Computed values

formula & space group & system & theory & calculated minimum direct energy gap [eV] & experiment \\
\hline
HfSnO4 & I41/amd & - & PBE0@PBE & 4.969 & - \\
alpha-quartz SiO2 & P3121 & at 2 GPa & DFT (LDA) & 6.045 & SiO2 (P42/mnm) at ambient pressure: optical gap 8.75 eV (single crystal, 290 K, optical absorption threshold) \\
hieratite (K$_2$SiF$_6$) & - & at 9 GPa & mBJ & 12.23 & K2SiF6 (Fm-3m) at ambient pressure: optical gap 9.6 eV (powder, 7.3 K, exciton peak in synchrotron VUV luminescence excitation spectrum) \\
zinc-blende GaAs & - & - & r²SCAN+rVV10 & 1.002 & band gap 1.35 eV (cubic) \\
antifluorite Ca$_2$Ge & - & - & DFT-PBEsol & 0.505 & - \\
BaMg2Sb2 & P-3m1 & +1.6% biaxial strain in the (0001) plane, other dimensions held & HSE06@PBE & 1.962 & - \\
Mg2 Sb2 Sr1 & P-3m1, trigonal & - & DFT-PBE & 1.543 & - \\
F6 Rb2 Si1 & Fm-3m, cubic & - & GW (G₀W₀@PBE) & 11.48 & - \\
As2 Cd1 O6 & P-31m, trigonal & at 3 GPa & DFT-HSE06 & 4.370 & - \\
Na1 Se2 Y1 & R-3m, rhombohedral & -2.4% biaxial strain in the (0001) plane, other dimensions held & DFT-r2SCAN & 2.990 & - \\
cubic PbF$_2$ & - & at 10 GPa & PBE0@PBE & 6.447 & PbF2 (cubic, Fm-3m) at ambient pressure: band gap 5.0 eV \\
C1 Mg1 N2 & R-3m, rhombohedral & - & GW (G₀W₀@PBE) & 6.612 & - \\
rock-salt MgO & - & +3% shear strain between [001] and [110] & HSE06@PBE & 6.350 & unstrained MgO (Fm-3m): band gap 7.77 eV \\
Sr2Si & Pnma & - & DFT-PBEsol & 0.252 & - \\
marcasite-type RuAs$_2$ & - & - & DFT-r2SCAN & 0.939 & - \\
GaAlN2 & P3m1 & +3% biaxial strain in the (0001) plane, other dimensions held & HSE06@PBE & 3.677 & - \\
rock-salt MgS & Fm-3m, cubic & at 5 GPa & HSE06@PBE & 5.471 & - \\
zinc-blende InP & F-43m, cubic & - & DFT-PBEsol & 0.558 & band gap 1.35 eV (300 K) \\
antiperovskite Sr$_3$NSb & - & - & PW91 & 0.217 & optical gap 1.15 eV (at an unstated temperature, by diffuse reflectance, on a powder) \\
C1 Ca1 N2 & R-3m, rhombohedral & at 8 GPa & DFT-r2SCAN & 4.657 & - \\
zinc-blende CdTe & F-43m, cubic & +1% biaxial strain in the (001) plane & HSE06@PBE & 1.370 & unstrained CdTe (sphalerite, F-43m): band gap 1.5 eV (at Γ) \\
hexagonal diamond Si & - & at 8 GPa & GW (G₀W₀@PBE) & 1.842 & Si (Fd-3m) at ambient pressure: smallest direct gap 3.48 eV \\
Al2 In1 N3 & P3m1, trigonal & +3% biaxial strain in the (0001) plane, other dimensions held & PBE+D3 & 1.173 & - \\
antifluorite Li$_2$Se & - & at 8 GPa & DFT-PBEsol & 4.032 & - \\